DFT results

Crystal; Space group; Case; experiment; Theory; Remark; Atomic volume [A^3/atom]
rhombohedral ordered NaBr0.5I0.5; #166; -; -; HSEsol; -; 29.0
tetragonal MoSiC2; #115; under 2.5 GPa; -; DFT-LDA; -; 11.3
tetragonal HfZrPt2Pd4; #123; -; -; GGA-PBEsol; -; 15.7
trigonal Nb3Fe8Zn; #156; -; -; HISS; "not the ground state; doubtful"; 14.3
rhombohedral MgZn4Se2Te3; #160; [11-20] axis strained uniaxially by +2%; -; r2SCAN meta-GGA; -; 27.3
orthorhombic ZrGeSiN4; #74; (001)-plane biaxial strain: +0.5%; -; MACE-MPA-0 (machine-learned potential); -; 11.1
Nb2CSe2; R-3m; -2% biaxial strain in the (0001) plane; -; r2SCAN+D3(BJ); -; 16.8
Na2AlH5; P4/mmm; +2.4% biaxial strain in the (110) plane; -; AM05; -; 12.7
tetragonal LiAgAlInS4; #82; -; -; GGA-PBEsol; -; 21.5
Pt2NiAl3; Ibam; -; -; GGA-PBEsol; -; 16.3
tetragonal CuAgB2S4; #82; -; -; r2SCAN meta-GGA; -; 15.1
trigonal Ba2MnO3; #164; -; Ba2MnO3 (Cc): volume = 17.88 Å³/atom (diffraction); rigid-ion Morse (force field); -; 17.0